DFT results

r²SCAN run on Mg14CrCu in Amm2 finished: volume = 21.1 Å³/atom
r2SCAN+rVV10 run on Ba3Au4Sb4 in Immm finished: volume = 29.0 Å³/atom
r2SCAN+rVV10 run on Ge4SiSe6 in Cc finished: volume = 27.3 Å³/atom
r²SCAN run on Ca3BCNBr2 in Pnma finished: volume = 20.1 Å³/atom
r2SCAN+rVV10 run on Sr2PdAg3Sb4 in P-4m2 finished: volume = 25.1 Å³/atom
r2SCAN+rVV10 run on LiHgSCl in R3m finished: volume = 23.8 Å³/atom
r²SCAN run on GdSb3O9 in P21/m finished: volume = 12.4 Å³/atom
r2SCAN+rVV10 run on Pb4GeTeS4 in R3m finished: volume = 26.4 Å³/atom
r²SCAN run on Ta4VMo in P4/mmm finished: volume = 16.9 Å³/atom
r²SCAN run on LaCuSi in Immm finished: volume = 21.4 Å³/atom; vs experiment: LaCuSi (P63/mmc): volume = 21.41 Å³/atom (diffraction)
r²SCAN run on NiRuSi in Pnma finished: volume = 11.8 Å³/atom
r2SCAN+U run on NaCeCu2Cl8 in P-1 finished: volume = 26.6 Å³/atom